According to PBEsol, TiVO4 [Cmmm, #65] has a volume of 10 Å³ per atom.
At the PBEsol level, α-GeTe [R3m, #160] shows a lowest optical phonon at the zone centre (negative if imaginary) of 80.87 cm⁻¹.
At the PBEsol level, Gd2GeSi [Amm2] (+1.6% biaxial strain in the (001) plane, other dimensions held) shows a mean distance to the nearest neighbour of 2.791 Å, a shortest distance from Si to its first shell of neighbours of 2.589 Å and a longest distance from Si to its first shell of neighbours of 2.589 Å.
At the CHGNet 0.3.0 (machine-learned potential) level, YScAl2O6 [P-3m1, #164] (+2.4% biaxial strain in (10-10), no Poisson relaxation) shows an energy relative to the unstrained cell of 14.95 meV/atom and a mean in-plane stress, positive in tension of 8.611 GPa.
At the RPBE level, SnSiGe2 [P3m1, #156] (+0.75% equibiaxial strain in (0001)) shows a calculated band gap of 0.0 eV.
At the optB88-vdW level, TaMoS3Se [P3m1, #156] shows a density of states within about 0.2 eV of the Fermi level of 0.425 states/eV per atom.
According to PBE, Ga2AlAsSb2 [Imm2] has a volume of 28 Å³ per atom.
At the PW91 level, rhombohedral BaTiO3 (-3% [0001] uniaxial strain) shows a hole mass (harmonic mean over directions) of 1.181 m_e.
According to PBE+U, La2TiFeO6 [P4/mmm, #123] has a net moment of 0.4 μB per atom.
According to AM05, IrSb3 [Im-3] (-0.8% uniaxial strain along [111]) has a volume of 25 Å³ per atom. As measured, unstrained IrSb3 (Im-3) has a volume of 24.73 Å³/atom (diffraction).
At the PET-OMat-S (machine-learned potential) level, ReSb4 [P-1, #2] (-1% equibiaxial strain in (100)) shows an energy relative to the unstrained cell of 2.518 meV/atom and a mean in-plane stress, positive in tension of -1.477 GPa.
At the PBE+D3(BJ) level, Al4Se3S [P3m1, #156] (+1.6% equibiaxial strain in (0001)) (remark: without LO-TO splitting) shows a top optical phonon of 463 cm⁻¹.